{"formula": "MoSSe", "sg": "P21/m, no. 11", "xc": "SOGGA", "calculated band gap [eV]": 0.00, "lab value": "MoSSe (Janus 1H monolayer, P3m1): optical gap 1.75 eV (monolayer, 77 K, photoluminescence)"}
{"formula": "SrSn2Se3", "sg": "Immm, no. 71", "xc": "HSE06", "calculated band gap [eV]": 1.01}
{"formula": "ordered ZrTe2Se0.5S0.5", "sg": "Pm, no. 6", "xc": "HSE12s", "calculated band gap [eV]": 0.00}
{"formula": "VWTaO6", "sg": "P42nm", "xc": "HSE06", "remark": "not the ground state; doubtful", "calculated band gap [eV]": 0.74}
{"formula": "In3Ga4As7", "sg": "R3m, no. 160", "xc": "r²SCAN", "calculated band gap [eV]": 0.18}
{"formula": "Na4AuIBrCl", "sg": "P2/m, no. 10", "xc": "PBEsol", "calculated band gap [eV]": 2.34}
{"formula": "Ti2CAs", "sg": "R-3m, no. 166", "xc": "HSE06", "calculated band gap [eV]": 0.00}
{"formula": "CaGeIn4Se8", "sg": "R3m, no. 160", "case": "cell parameters taken from CaGeIn4S8", "xc": "HSE06", "remark": "doubtful: a control may not isolate what it is meant to, or may not be quite as described", "calculated band gap [eV]": 0.28}
{"formula": "Y2ScInN4", "sg": "I4/mmm", "case": "at 6 GPa", "xc": "r²SCAN", "calculated band gap [eV]": 1.19}
{"formula": "RhPt5", "sg": "Cmmm, no. 65", "case": "(010)-plane biaxial strain: -1.5%", "xc": "HSE06", "calculated band gap [eV]": 0.00}
{"formula": "Pd3Ge", "sg": "Pm-3m, no. 221", "case": "cell parameters taken from Pd3Sn", "xc": "HSE06", "calculated band gap [eV]": 0.00}
{"formula": "Nb3W", "sg": "Fm-3m, no. 225", "xc": "PBEsol", "calculated band gap [eV]": 0.00}
{"formula": "MgPtSi", "sg": "F-43m, no. 216", "xc": "r²SCAN+SOC", "calculated band gap [eV]": 0.00, "lab value": "MgPtSi (phase not stated): band gap 0 eV (a metal, no gap)"}
{"formula": "ScTiCu4ZnAl", "sg": "P4/mmm, no. 123", "xc": "HSE06", "calculated band gap [eV]": 0.00}
{"formula": "ordered Cd0.25Zn0.25Hg0.5S0.25Te0.75", "sg": "Amm2, no. 38", "xc": "GW (G0W0 from r²SCAN)", "calculated band gap [eV]": 0.54}
{"formula": "Cu3In2GaTe6", "sg": "Cm, no. 8", "xc": "HSEsol", "calculated band gap [eV]": 0.00}
{"formula": "Y4AuZn", "sg": "P4/mmm, no. 123", "xc": "HSE06", "calculated band gap [eV]": 0.00}
{"formula": "ordered GaTe0.75Se0.25", "sg": "Pm, no. 6", "case": "applied [100]–[010] shear of +4.5%", "xc": "HSE06+D3(BJ)", "calculated band gap [eV]": 0.65}
{"formula": "LaPbO2Cl", "sg": "P21/m", "xc": "LDA", "calculated band gap [eV]": 3.09}
{"formula": "BaO (barium oxide)", "sg": "F-43m, no. 216", "xc": "DD-r²SCANH", "calculated band gap [eV]": 4.54, "lab value": "BaO (Fm-3m): band gap 4.2 eV (single crystal)"}
{"formula": "TiNb2Al9", "sg": "Fmmm, no. 69", "xc": "LDA", "calculated band gap [eV]": 0.00}
{"formula": "Ba2AuP", "sg": "R-3m, no. 166", "xc": "r²SCAN", "calculated band gap [eV]": 0.87}
{"formula": "ordered K1.5Na0.5N2I", "sg": "Cm, no. 8", "xc": "r²SCAN+SOC", "calculated band gap [eV]": 0.00}
{"formula": "Mg2C", "sg": "Fm-3m", "case": "+1.5% biaxial strain in the (110) plane", "xc": "B3LYP", "calculated band gap [eV]": 2.05}
{"formula": "ordered In0.5Al0.5P0.25As0.75", "sg": "P-4m2, no. 115", "case": "(110)-plane biaxial strain: +1%", "xc": "HSE12", "calculated band gap [eV]": 1.83}
{"formula": "CdMg2STe2", "sg": "C222, no. 21", "xc": "SOGGA", "calculated band gap [eV]": 0.56}
{"formula": "V2Mo", "sg": "Fmmm, no. 69", "xc": "HSE06", "calculated band gap [eV]": 0.00}
{"formula": "ZnAsInS4", "sg": "Imma, no. 74", "xc": "DD-r²SCANH", "calculated band gap [eV]": 1.77}
{"formula": "Cs6AgAuO2", "sg": "P-6m2, no. 187", "xc": "EV93", "calculated band gap [eV]": 1.72}
{"formula": "MgSiN2 (magnesium silicon nitride)", "sg": "P3m1, no. 156", "case": "cell parameters taken from MgGeN2", "xc": "TASK", "calculated band gap [eV]": 2.45, "lab value": "unstrained MgSiN2 (Pna21): band gap 5.6 eV (X-ray emission and absorption)"}
{"formula": "Fe6BSiGe", "sg": "P-6, no. 174", "xc": "LDA", "calculated band gap [eV]": 0.00}
{"formula": "In2Ga3As4Sb", "sg": "R3m", "case": "+2% biaxial strain in the (0001) plane", "xc": "HSE06", "calculated band gap [eV]": 0.00}